| Crystal | Space group | System | Theory | Remark | Result | experiment |
|---|---|---|---|---|---|---|
| CsLaTe2 | R3m | - | DFT-r2SCAN | - | CBM effective mass 0.68 m₀ | - |
| Mg2RhBiO6 | R3 | Pt substitutional on Rh, substitution level 1/4 | DFT-r2SCAN | - | substitutional energy 1.05 eV | - |
| Mo2CoNi | I4/mmm | neutral Mo monovacancy, 32-atom supercell | DFT-r2SCAN | - | average outward relaxation of the first-neighbor shell around the defect -0.036 Å; largest displacement of a host atom 0.086 Å | - |
| NiAs-type AlP | P6_3/mmc | Co substitutional on Al, substitution level 1/18 | DFT-HSE06 | doubtful: it includes the strain energy of another functional's geometry | substitutional energy 0.82 eV | - |
| Sc2NiGa | - | (110)-cut slab, ~9 Å thick, indexed on the ordered crystal's axes, outermost Ni replaced by Cu | DFT-PBEsol | - | electronic density of states near the Fermi level (within about 0.2 eV) 0.851 states/eV per atom | - |
| BaSr4Ca4 | I4/mmm | La substituting for Sr, 1 in 12 | PET-MAD-S 1.6 (machine-learned potential) | - | substitutional energy 0.47 eV | - |
| fcc Pt | - | - | BEEF-vdW | - | electronic density of states near the Fermi level (within about 0.2 eV) 1.970 states/eV per atom; average electron speed at the Fermi level 3.831 10⁵ m/s | - |
| BaPd4B(001) surface | Pnma | 6.0-Å-thick slab | r2SCAN+SOC | doubtful: it includes the strain energy of another functional's geometry | γ_surf 0.98 J/m^2 | - |
| YNb2Pd9 | P4/mmm | neutral Pd monovacancy (site 2 of 4), 24-atom supercell | DFT-r2SCAN | - | average outward relaxation of the first-neighbor shell around the defect -0.049 Å; largest displacement of a host atom 0.096 Å | - |
| SnO2 | Pnma | - | rigid-ion Morse (force field) | - | volume 13.6 Å³/atom | SnO2 (P42/mnm): volume 11.97 Å³/atom (diffraction) |
| YScAl2O6 | Pmn2_1 | - | DFT-HSE06 | - | average distance between Y and its 8 nearest neighbours 2.372 Å | - |
| ZnFePO5 | P-1 | - | optB88-vdW | - | computed HOMO-LUMO energy gap ΔEHL 0.000 eV | - |